orthorhombic Ag3LiO2 (Ibam) | DFT (PBE) | heat of formation: -0.58 eV atom⁻¹
tetragonal cesium tetrafluoroborate (I-42m) | r2SCAN+rVV10 | heat of formation: -3.25 eV atom⁻¹; vs experimental value: CsBF4 (Pnma): formation enthalpy = -1888 kJ/mol (298.15 K, National Bureau of Standards critical evaluation of thermochemical measurements)
trigonal PdAgKI6 (P-31c) | r2SCAN+rVV10 | heat of formation: -0.42 eV atom⁻¹
orthorhombic TcEuB4 (Cmmm) | DFT (r2SCAN) | heat of formation: -0.50 eV atom⁻¹